Calculated properties

| crystal | space group | case | functional | remark | theoretical energy gap [eV] | expt. |
|---|---|---|---|---|---|---|
| Al3Co4Nb2 | P-3m1, trigonal | - | HSEsol | - | 0.00 | - |
| TiMoReSe6 | P3m1 | - | rVV10 | - | 0.00 | - |
| cubic monocalcium silicate perovskite | Pm-3m, cubic | - | r2SCAN | - | 4.89 | - |
| C7H3F2N | P21/m, monoclinic | under an applied pressure of 1.5 GPa | r²SCAN+D3(BJ) | - | 3.39 | - |
| triuranium silicide | I4/mmm, tetragonal | initial structure: C2/m | HSE06 | - | 0.00 | U3Si (phase not stated): band gap = 0 eV (metallic, no gap) |
| cadmium silicon diarsenide | Fdd2, orthorhombic | - | HSE06 | - | 1.49 | CdSiAs2 (I-42d): band gap = 1.55 eV |
| AlCu4Li | C2/m, monoclinic | uniaxially strained by -1% along [001] | HISS | doubtful: it relaxed to a cell whose proportions differ from the given one's by over 8% | 0.00 | - |
| Al5NiPtRu3 | P4mm, tetragonal | [001]–[100] shear strain: +4.5% | HSE06 | - | 0.00 | - |